DFT results

## Sn3Si5GeC3 [#8], +3% isotropic strain within the (001) plane
HISS+SOC results
calculated direct band gap: 0.474 eV
E_strained − E_unstrained: 26.77 meV atom⁻¹
average of the two in-plane principal stresses (tension taken as positive): 7.589 GPa

## LiZn2AlSe4 [I-4]
OFR2 results
calculated bandgap energy: 2.25 eV

## RbNaOsO4 [#82]
MACE-MPA-0 (machine-learned potential) results
frequency of the lowest Γ-point optical mode (negative values denote imaginary frequencies): 75.91 cm⁻¹

## C49 TiSi2 [Cmcm], +3% uniaxial strain along [001]
LDA results
near-Fermi-level density of states (DOS, window half-width ≈ 0.2 eV): 0.268 states/eV per atom
E_strained − E_unstrained: 10.35 meV atom⁻¹
uniaxial stress σ (positive in tension): 8.013 GPa

## Cu2CdSiS2Te2 [#42]
HSE06 results
E_f: -0.43 eV per atom

## CuBiW2O8 [P1], +0.5% biaxial strain in the (001) plane
r2SCAN results
E_strained − E_unstrained: 0.377 meV atom⁻¹
average of the two in-plane principal stresses (tension taken as positive): 0.910 GPa

## Ti2HfBi [#123]
r2SCAN results
volume: 20.0 Å^3/atom

## Na2Li2SnO4 [#12]
PBEsol results
Debye temperature from elastic constants: 486.2 K

## ordered NbSe0.75S0.25 [#187]
HSE06 results
calculated bandgap energy: 0.00 eV

## delta′-NbN [P63/mmc], -1.5% uniaxial strain along [1-100]
HISS results
volume: 10.3 Å^3/atom
measured: unstrained NbN (P63/mmc): volume 10.55 Å³/atom (diffraction)

## Nb2Ru [#164], at p = 2 GPa
HSE06 results
frequency of the lowest Γ-point optical mode (negative values denote imaginary frequencies): 186.3 cm⁻¹

## YPt2NiB [P4/mmm]
GAM results
remark: without LO-TO splitting
highest optical phonon frequency at Γ: 538 cm⁻¹